Computed values

At the DFT-PBEsol level, tetragonal Y6Cd2AlIn3 (I4mm, no. 107) shows a volume per atom of 25 Å3/atom. According to r²SCAN+SOC, trigonal TaNbSi3C5 (P3m1, no. 156) (at 4.5 GPa) has a volume per atom of 12 Å3/atom. According to HSE12, tetragonal Nb2Pt (I4/mcm, no. 140) has a volume per atom of 17 Å3/atom. According to DFT-PBEsol, trigonal Ga2AlP3 (P3m1, no. 156) (+1% biaxial strain in the (0001) plane) has a volume per atom of 21 Å3/atom. At the DFT-PBEsol level, Ba4As5P7 (P1) shows a volume per atom of 26 Å3/atom. At the DFT-PBEsol level, Ga4AlBSb6 (P3m1) shows a volume per atom of 27 Å3/atom. According to DFT-r2SCAN, rhombohedral Li6TeO6 (R-3, no. 148) has a volume per atom of 9 Å3/atom. Experimentally, it has a volume of 9.70 Å³/atom (diffraction). According to DFT (LDA), arsenopyrite-type FeAsTe (-1% uniaxial strain along [010]) has a volume per atom of 17 Å3/atom.